Calculated properties

GFN1-xTB (tight binding) run on trigonal Ga5AlP5Sb in P3m1, trigonal finished: bulk modulus = 67 GPa
MACE-MPA-0 (machine-learned potential) run on monoclinic Y2HfTiO7 in C2/m, monoclinic, C2/m chemical order, 100% hetero-pairs finished: shear modulus (Hill average) = 36.60 GPa, Young's modulus (Hill average) = 99.11 GPa, highest zone-centre vibration of the computed cell = 792.3 cm⁻¹, energy relative to the Cm order = 0.608 meV/atom, Poisson's ratio (Hill average) = 0.354, longitudinal speed of sound in a polycrystal = 5.759 km/s
CHGNet 0.3.0+D3(BJ) (machine-learned potential) run on trigonal Na2PtC2 in P-3m1, trigonal finished: volume = 18.0 Å³/atom
PET-OMat-S (machine-learned potential) run on monoclinic IrCoGeSi in P2_1, monoclinic, +0.75% strain applied along the [100] axis finished: volume = 13.4 Å³/atom
PET-MAD-S 1.6 (machine-learned potential) run on Ga2AlP2Sb in I-4m2 finished: shear modulus (Hill average) = 41.09 GPa, Young's modulus (Hill average) = 102.5 GPa, elastic constant C11 = 126.9 GPa, elastic constant C12 = 25.73 GPa, elastic constant C13 = 49.22 GPa, elastic constant C33 = 105.7 GPa
PBE+D3(BJ) run on monoclinic ordered Cd0.5Zn0.5Cl2 in C2/m, monoclinic finished: static permittivity = 8.7
PBE+D3(BJ) run on monoclinic ordered InGa0.5Al0.5O3 in Cm, monoclinic finished: volume = 11.6 Å³/atom
DFT-r2SCAN run on Li2MnF6 in Cmmm finished: largest spin moment on one atom = 2.721 μB
DFT-PBEsol run on trigonal Al3P2As in P3m1, trigonal finished: volume = 21.3 Å³/atom
DFT-PBE run on orthorhombic Ni3Pd in Pmmn, orthorhombic finished: density = 9.666 g/cm³, mean distance to the nearest neighbour = 2.508 Å, lattice constant a = 4.207 Å, lattice constant b = 5.152 Å, lattice constant c = 4.478 Å, shortest distance from Pd to another atom = 2.579 Å
DFT (LDA) run on alpha-Ga2O3 in R-3c, -1% uniaxial strain along [0001] finished: calculated band gap = 2.64 eV; vs experiment: unstrained Ga2O3 (α, corundum, R-3c): band gap = 5.1 eV
DFT-r2SCAN run on orthorhombic TaTiN2 in Imm2, orthorhombic finished: energy of formation = -1.47 eV/atom
DFT-r2SCAN run on tausonite (SrTiO3) (remark: without LO-TO splitting) finished: top optical phonon = 547 cm-1; vs experiment: highest zone-centre phonon = 546 cm⁻¹ (cubic perovskite, earlier experimental reports)
DFT-PBEsol run on trigonal CoPtPd in P3m1, trigonal finished: volume = 13.6 Å³/atom
DFT-PBE run on Zn3STe2 in Cm finished: calculated smallest direct gap = 0.642 eV
PET-MAD-S 1.6 (machine-learned potential) run on tetragonal ordered SrHf0.5Ti0.5O3 in P4/mmm, tetragonal, P4/mmm chemical order, 67% hetero-pairs finished: energy relative to the Fm-3m order = 10.52 meV/atom